Simulation summary

## LaSe$_2$ in Immm
PBEsol results
calculated E$_g$: 0.81 eV
lab value: LaSe2 (P21/c): band gap = 1.06 eV (film, optical transmission)

## Ag$_4$InTe$_8$Y$_3$ in C2/m
MACE-MPA-0 (machine-learned potential) results
remark: doubtful; without LO-TO splitting
highest optical phonon frequency at Γ: 200 cm-1

## ordered CdS$_{0.4}$Se$_{0.4}$Te$_{0.2}$ in R3m
PET-MAD-S 1.6 (machine-learned potential) results
compression modulus: 67 GPa

## AgAu$_2$Mo in P4/mmm
PBEsol results
DOS near E$_F$ (about ±0.2 eV): 0.609 states/eV per atom
mean Fermi speed: 4.932 10⁵ m/s
Voigt–Reuss–Hill shear modulus: 52.00 GPa
Hill-averaged Young's modulus: 142.5 GPa
stiffness matrix element C11: 265.3 GPa
stiffness matrix element C12: 125.0 GPa

## CInScTi$_2$ in P4/mmm
r2SCAN results
minimum optical phonon frequency ω$_{min}$ at the Γ point (imaginary modes negative): 141.4 cm-1

## CdO in P6$_3$mc
HSE03 results
calculated direct gap E$_g$,dir: 0.797 eV
lab value: CdO (Fm-3m): smallest direct gap = 2.3 eV (approximate)

## ordered In$_{1.5}$Al$_{0.5}$Se$_3$ in Cm
r²SCAN+D4 results
remark: doubtful
m$_e$*: 0.62 m₀

## SrZnO2 in Cmcm
r2SCAN results
formation enthalpy: -2.32 eV/atom

## NbS$_2$Se$_2$Sn in P-3m1, (0001) biaxial strain, ε = +1.2%
r²SCAN+D3(BJ) results
minimum optical phonon frequency ω$_{min}$ at the Γ point (imaginary modes negative): 29.47 cm-1

## BiGaO$_3$ in Pmc2$_1$
SevenNet-l3i5+D3(BJ) (machine-learned potential) results
atomic volume: 13.0 Å³ per atom

## L10 NiFe in P4/mmm, +1% biaxial strain in the (110) plane
PBEsol results
DOS near E$_F$ (about ±0.2 eV): 0.635 states/eV per atom
mean Fermi speed: 4.498 10⁵ m/s
spin polarization near the Fermi level: -31.36 %
largest on-site spin moment: 2.600 Bohr magnetons
E$_{strained}$ − E$_{unstrained}$: 1.575 meV per atom
average in-plane stress (tensile positive): 2.229 GPa
lab value: unstrained NiFe (alloy, Fm-3m): ordered moment = 2.6 μB (for Fe, neutron diffuse scattering)

## Ge3Si7 in Imm2
HSE06 results
minimum optical phonon frequency ω$_{min}$ at the Γ point (imaginary modes negative): 84.86 cm-1

## ordered Mg$_2$Ta$_{0.5}$Nb$_{0.5}$N$_3$ in Cm
r2SCAN results
formation enthalpy: -1.23 eV/atom

## In8P7As in F-43m
vdW-DF3-opt2 results
atomic volume: 26.2 Å³ per atom

## Cu$_3$RbSeTe in P3m1
r2SCAN results
formation enthalpy: -0.41 eV/atom

## K2MgC2O6 in R-3m
HSE06 results
atomic volume: 12.3 Å³ per atom

## LiNaSe$_3$Zr in C2/m
LDA results
direction-averaged hole mass m$_h$ (harmonic mean): 0.399 m₀

## SrAg2Se2 in I4/mmm
PET-OMat-S (machine-learned potential) results
remark: without LO-TO splitting
highest optical phonon frequency at Γ: 159 cm-1

## CoNiSi$_2$ in Pmn2$_1$
optB86b-vdW results
calculated E$_g$: 0.00 eV

## hexagonal Sb$_2$Te in P-3m1, (10-10) biaxial strain, ε = +1.5%
HSE06+D3(BJ) results
calculated E$_g$: 0.00 eV

## ordered Ca$_{0.5}$Sr$_{0.5}$Se$_{0.5}$Te$_{0.5}$ in R3m
PBEsol+D3 results
formation enthalpy: -1.87 eV/atom

## OTi in P-62m, (0001) biaxial strain, ε = +4.5%
r2SCAN results
unit cell dimension a: 5.202 Å
c-axis length: 2.796 Å
ρ: 4.856 g cm⁻³
mean nearest-neighbour distance: 2.060 Å
minimum first-shell coordination distance d$_{min}$ of Ti: 2.024 Å
maximum first-shell bond length around titanium: 2.131 Å
lab value: OTi (NaCl type, Fm-3m): density = 4.93 g/cm³ (vacancies on both sublattices); unstrained OTi (P-62m): a = 4.994, c = 2.877 Å (single crystal, X-ray diffraction)

## CdMg3ZnS2Te3 in Cm, -2.4% biaxial strain in the (001) plane, other dimensions held
PBEsol+D3 results
E$_{strained}$ − E$_{unstrained}$: 11.34 meV per atom
average in-plane stress (tensile positive): -2.926 GPa

## ordered Hf$_{0.5}$Zr$_{0.25}$Ti$_{0.25}$N in P4mm
PBEsol results
compression modulus: 276 GPa